With MACE-MPA-0 (machine-learned potential), we obtain for FePt2 (I4_1/amd) (remark: not the ground state) a V/N of 14.7 Å³ per atom.

With DFT-r2SCAN, we obtain for RaAgSCl (P4/nmm) a V/N of 26.8 Å³ per atom.

Calculations on C15H10O2 (P-1) with DFT (LDA) yield a V/N of 8.6 Å³ per atom. As measured, C15H10O2 (P-1) has a volume of 9.78 Å³/atom (296 K, diffraction).

With DFT-PBEsol, we obtain for FeAg2Al3Ga3 (P-62m) a V/N of 15.5 Å³ per atom.

With DFT-PBEsol, we obtain for Be2Hg6S5Se3 (P3m1) a V/N of 23.7 Å³ per atom.

With optPBE-vdW, we obtain for HfPdAg (I4mm) (+1% uniaxial strain along [110]) a V/N of 18.1 Å³ per atom.

Calculations on W2TiO6 (P-6m2) with rVV10 yield a V/N of 11.9 Å³ per atom.

Calculations on Pb3CdSe4 (P4/mmm) (+1% biaxial strain in the (100) plane) with r2SCAN-L yield a V/N of 28.6 Å³ per atom.

Calculations on Hf6Co4Cu5Au (Amm2) (-0.8% uniaxial strain along [001]) with r2SCAN+rVV10 yield a V/N of 15.3 Å³ per atom.

Calculations on Hf5Ga2C3 (R-3m) (+0.8% biaxial strain in the (10-10) plane) with DFT-PBEsol yield a V/N of 15.4 Å³ per atom.

Calculations on Sr3Ta2O8 (R-3m) with DFT-PBEsol yield a V/N of 15.6 Å³ per atom.

With DFT-r2SCAN, we obtain for Cu2GeAs2 (I-42d) a V/N of 18.6 Å³ per atom.

Calculations on CdMnSe2 (R3m) with DFT (LDA) (remark: not the ground state) yield a V/N of 25.6 Å³ per atom.

Calculations on MnFe4Co3 (Pmm2) with DFT-PBEsol (remark: doubtful) yield a V/N of 10.1 Å³ per atom.

With MACE-MPA-0 (machine-learned potential), we obtain for BaSrCaRuO6 (F-43m) (remark: not the ground state) a V/N of 14.6 Å³ per atom.

Calculations on magnesium telluride (Fm-3m) (-0.5% uniaxial strain along [001]) with CHGNet 0.3.0 (machine-learned potential) yield a V/N of 26.8 Å³ per atom. Experiment gives unstrained MgTe (P63mc) a volume of 32.42 Å³/atom (diffraction).